Q: What does DFT (r2SCAN) give for PdPtZr₂ [No. 65]?
A: The mass density is 10.87 g/cm^3, the average nearest-neighbor distance is 2.903 Å, the length of lattice vector a is 5.944 Å, the unit-cell edge length b is 7.077 Å, the unit-cell edge length c is 3.514 Å and the mean bond length between the Zr site and its 12 nearest neighbours is 3.016 Å.

Q: What does PET-OMat-S (machine-learned potential) give for BaNi2P4 [Immm] (remark: doubtful)?
A: The volume is 18 Å3/atom.

Q: What does hybrid DFT (HSE06) give for CoRh₇ [No. 225] (remark: not the ground state)?
A: The minimum optical phonon frequency ω_min at the Γ point (imaginary modes negative) is 122.5 1/cm.

As measured, unstrained Li2O (Fm-3m) has a volume of 8.19 Å³/atom (diffraction).
Q: What does DFT (PBEsol) give for Li₂O [No. 136] (+1.5% uniaxial deformation along [100])?
A: The volume is 9 Å3/atom.

Task: estimate the HSEsol result for Au₂SbAsS₄ [No. 1] ((010) biaxial strain, ε = -1%).
Answer: theoretical E_g^dir 2.242 eV

When GaCo (Pm-3m) is measured, a = 2.88 Å (CsCl type).
Task: estimate the DFT (r2SCAN) result for B2 GaCo [No. 221].
Answer: mass density 9.287 g/cm^3, average nearest-neighbor distance 2.463 Å, length of lattice vector a 2.844 Å and mean bond length between the Ga site and its 8 nearest neighbours 2.463 Å

Task: estimate the r²SCAN+rVV10 result for Sb2Se3S [Cm] (remark: doubtful: it includes the strain energy of another functional's geometry).
Answer: energy of mixing ΔE_mix (reference states: SbSe₂ and SbS₂, both in space group C2/m) -5.450 meV/atom

Task: estimate the DFT (PBEsol) result for Nb5Cr [Cmmm].
Answer: θ_D from the mean sound velocity 252.2 K

Task: estimate the DFT (PBEsol) result for SrAuSn [P63/mmc] (remark: doubtful: it relaxed to a cell whose proportions differ from the given one's by over 8%).
Answer: average DOS within approximately ±0.2 eV of the Fermi level 0.682 states/eV per atom, orientationally averaged unscreened plasma frequency 4.541 eV, basal-plane Drude plasma energy ħω_p 3.900 eV, Drude plasma energy ħω_p along the c axis 5.608 eV, ρ × λ (directional average) 14.82 10⁻¹⁶ Ω m² and product of resistivity and electron mean free path in the ab plane 19.74 10⁻¹⁶ Ω m²

Task: estimate the SOGGA result for Mo₆NbTaTi₄ [No. 8].
Answer: formation energy from the elements -0.1 eV/atom

Q: What does PET-OMAD-S (machine-learned potential) give for rhombohedral Ni₃C ((101̄0) biaxial strain, ε = -1%) (remark: without LO-TO splitting)?
A: The maximum zone-center phonon frequency (no LO-TO splitting) is 719 1/cm.

Experiment gives unstrained Ga2ZnTe4 (defect chalcopyrite, I-4) a band gap of 1.35 eV (298 K, structure assignment uncertain).
Q: What does DD-r²SCANH give for Ga₂ZnTe₄ [No. 111] (at the lattice parameters of ZnAl₂Te₄)?
A: The theoretical E_g^dir is 1.533 eV.

Task: estimate the N12 result for Zr₃O₄ [No. 139].
Answer: average DOS within approximately ±0.2 eV of the Fermi level 0.211 states/eV per atom

Q: What does EV93 give for OsSr₂O₆ [No. 147] (remark: doubtful)?
A: The hole effective mass m_h* harmonically averaged over directions is 2.050 mₑ.

Task: estimate the PET-MAD-S 1.6 (machine-learned potential) result for Al₂ZnSc₃ [No. 123].
Answer: minimum optical phonon frequency ω_min at the Γ point (imaginary modes negative) 121.1 1/cm

In experiments on unstrained WP2 (Cmc21), the volume is 14.64 Å³/atom (diffraction).
Task: estimate the hybrid DFT (HSE06) result for WP₂ [No. 36] ((001) biaxial strain, ε = +1%).
Answer: volume 15 Å3/atom

Task: estimate the vdW-DF3-opt1 result for Zr2Nb4C3 [P-3m1] (on the lattice of Ti2Nb4C3).
Answer: average DOS within approximately ±0.2 eV of the Fermi level 0.677 states/eV per atom

Q: What does DFT (PBEsol) give for AgPdMg₂ [No. 123] (remark: doubtful)?
A: The mean magnitude of the group velocity on the Fermi surface is 9.081 10⁵ m/s.

Measurements on unstrained CdSe (zincblende, F-43m) find a density of 5.67 g/cm³.
Task: estimate the DFT (r2SCAN) result for zinc-blende CdSe [F-43m] (-1% uniaxial strain along [110]).
Answer: mass density 5.513 g/cm^3, average nearest-neighbor distance 2.654 Å, minimum distance from Cd to its nearest neighbors 2.654 Å, longest center-to-vertex distance in the Cd coordination polyhedron 2.657 Å and mean lateral strain ε_lat 0.356 %

Task: estimate the DFT (r2SCAN) result for PtNi2Zn [I-4m2].
Answer: formation energy from the elements -0.3 eV/atom

Task: estimate the AM05 result for Sn₅Ge₃Si₂ [No. 160].
Answer: average DOS within approximately ±0.2 eV of the Fermi level 0.137 states/eV per atom

Q: What does DFT (r2SCAN) give for Al₃CoTa₂ [No. 166] (-0.5% uniaxial deformation along [112̄0])?
A: The minimum optical phonon frequency ω_min at the Γ point (imaginary modes negative) is 112.5 1/cm.

Task: estimate the hybrid DFT (HSE06) result for pyrochlore V₂Lu₂O₇ (-1.2% uniaxial deformation along [110]) (remark: doubtful).
Answer: theoretical electronic band gap 2.0 eV

Q: What does HISS give for In₂Ti₆N [No. 225]?
A: The theoretical electronic band gap is 0.0 eV.